Experiment gives YInO3 (P63cm) a volume of 13.86 Å³/atom (diffraction). We ran HSE06 on orthorhombic perovskite yttrium indate and found that its volume is 13 Å³ per atom.
When Ba₂NiSn₃ (P6̄2m) is calculated with r2SCAN, the volume is 34 Å³ per atom.